Computed values

With LDA (VWN), we obtain for Pt8Bi2Te (space group P4/mmm, #123) a density of states within about 0.4 eV of the Fermi energy of 0.434 states/eV per atom.
With DFT-PBE, we obtain for SnP3 (tin triphosphide) (space group R-3m, #166) (remark: without LO-TO splitting) a highest Γ-point phonon frequency of 391 cm-1.
With MACE-MPA-0 (machine-learned potential), we obtain for HfNbWC3 (space group P3m1, #156) a lowest zone-centre optic mode frequency (negative when imaginary) of 61.82 cm-1.
Calculations on CuSnZn2O4 (space group C2/m, #12) ((001)-plane biaxial strain: -0.75%) with DFT-PBE yield a density of states within about 0.2 eV of the Fermi energy of 0.213 states/eV per atom, an elastic strain energy of 0.742 meV/atom and a direction-averaged in-plane stress σip (positive for tension) of -0.999 GPa.
With DFT-PBEsol, we obtain for L12 WCo3 a stiffness matrix element C12 of 222.2 GPa, a stiffness matrix element C44 of 209.9 GPa, a maximum local spin moment of 0.229 μ_B, a VRH Poisson's ratio of 0.265, a polycrystalline longitudinal elastic wave velocity vl of 6.304 km s⁻¹ and a transverse wave speed cT in a polycrystalline solid of 3.565 km s⁻¹.
With DFT (LDA), we obtain for YCd3 (space group Fm-3m, #225) a V/N of 20.9 A^3/atom. Measurements on YCd3 (Fm-3m) find a volume of 25.45 Å³/atom (diffraction).
With DFT (LDA), we obtain for ZrMoTe4 (space group P-6m2, #187) ((0001)-plane biaxial strain: +3%) a theoretical band gap Eg of 0.00 eV.
With DFT-PBE, we obtain for Ba2SrO3 (space group P-3m1) (at 4 GPa) a relative volume change of -4.814 %.
Calculations on Cu6Sn5 (space group C2/c, #15) ((001)-plane biaxial strain: +1.5%) with DFT-r2SCAN yield a density of states within about 0.4 eV of the Fermi energy of 0.320 states/eV per atom, an elastic strain energy of 4.165 meV/atom and a direction-averaged in-plane stress σip (positive for tension) of 2.416 GPa.
Calculations on Ta3AlC2 (space group P6_3/mmc, #194) (+1.5% equibiaxial strain in (10-10), other strain components zero) with SevenNet-0 (machine-learned potential) yield an elastic strain energy of 8.624 meV/atom and a direction-averaged in-plane stress σip (positive for tension) of 6.631 GPa.
With HSE06@PBE, we obtain for KYSn2O6 (space group P4/mmm, #123) a theoretical band gap Eg of 2.77 eV.
Calculations on Ba2TiTaO6 (space group P4/mmm, #123) (uniaxially strained by +0.8% along [001]) with DFT-PBE yield a density of states within about 0.2 eV of the Fermi energy of 0.233 states/eV per atom.
Calculations on Ti3C2Si (space group P63/mmc) (-0.8% biaxial strain in the (0001) plane) with DFT-PBE yield a V/N of 12.0 A^3/atom. Experiment gives unstrained Ti3C2Si (P63/mmc) a volume of 11.89 Å³/atom (diffraction).
With DFT-PBE, we obtain for Cu2InGaO4 (space group P-3m1, #164) a stiffness matrix element C33 of 368.8 GPa, a stiffness matrix element C44 of 23.65 GPa, a VRH Poisson's ratio of 0.355, a polycrystalline longitudinal elastic wave velocity vl of 5.525 km s⁻¹, a transverse wave speed cT in a polycrystalline solid of 2.617 km s⁻¹ and a Debye temperature from elastic wave velocities of 374.7 K.
With PBE+D4, we obtain for β-MgCl2 (space group P-3m1) a bulk modulus B0 of 21 GPa.
Calculations on Sc3Ga3WO12 (space group R3, #146) with DFT-PBE (remark: doubtful) yield an average electron effective mass of 3.37 m₀.
Calculations on YSc2In2N5 (space group R3m, #160) with rSCAN yield a directionally averaged hole effective mass (harmonic mean) of 0.439 m₀.
Calculations on LaSc2RuO6 (space group R3, #146) (strained +2.25% in shear between [0001] and [1-100]) with HSE06+D3(BJ)-ATM yield a net spin moment of 0.10 μ_B/atom.
Calculations on CsCl-type RuTi with DFT-PBE yield a V/N of 14.6 A^3/atom. Experimentally, it has a volume of 14.47 Å³/atom (diffraction).
Calculations on CaMnAsBi (space group I4/mmm) (+4.5% biaxial strain in the (001) plane, other dimensions held) with DFT-PBE yield a maximum local spin moment of 3.682 μ_B, an elastic strain energy of 35.68 meV/atom and a direction-averaged in-plane stress σip (positive for tension) of 4.739 GPa.
Calculations on TlScTe2 (space group R-3m) with PET-OMat-S (machine-learned potential) yield a lowest zone-centre optic mode frequency (negative when imaginary) of 42.97 cm-1.
Calculations on TiMoN2 (space group P4/mmm, #123) with DFT-PBE yield a density of states within about 0.2 eV of the Fermi energy of 0.571 states/eV per atom and an avg. Fermi velocity vF of 5.451 10⁵ m/s.
With MACE-MPA-0 (machine-learned potential), we obtain for Fe6PtCo (space group P4/mmm) (-1.5% biaxial strain in the (110) plane) a V/N of 12.3 A^3/atom.
With HSEsol, we obtain for cubic perovskite lead titanate a theoretical direct band gap of 2.743 eV.
With DFT-PBEsol, we obtain for FePtPd6 (space group Cmcm, #63) a density of states within about 0.4 eV of the Fermi energy of 1.171 states/eV per atom, a spin polarization P close to the Fermi level of -25.29 % and a maximum local spin moment of 3.288 μ_B.
Calculations on tetragonal BiOBr (space group P4/nmm) (+0.8% biaxial strain in the (001) plane) with HSE06@PBE yield a theoretical band gap Eg of 2.99 eV. In experiments on unstrained BiOBr (P4/nmm), the band gap is 2.75 eV.
With DFT-r2SCAN, we obtain for Th2Co17 (space group R-3m, #166) (remark: doubtful: it includes the strain energy of another functional's geometry) an E_f of -0.07 eV/atom.
With optB86b-vdW, we obtain for In2SbBi (space group P4mm, #99) (at 6 GPa) an electronic DOS g(EF) of 0.380 states/eV per atom.
With r²SCAN+rVV10, we obtain for InGa3Se4 (space group P3m1, #156) ((0001)-plane biaxial strain: +1%) a directionally averaged hole effective mass (harmonic mean) of 0.255 m₀, an elastic strain energy of 1.797 meV/atom and a direction-averaged in-plane stress σip (positive for tension) of 1.093 GPa.
Calculations on ScGa3Al2As6 (space group P3m1, #156) with DFT-PBE yield an average electron effective mass of 0.08 m₀.
Calculations on AgI (space group F-43m) with DFT-PBE yield a V/N of 36.3 A^3/atom. When it is measured, the volume is 34.31 Å³/atom (diffraction).
With DFT-PBE, we obtain for Te2GeO6 (space group P2_1/c, #14) a theoretical band gap Eg of 3.53 eV.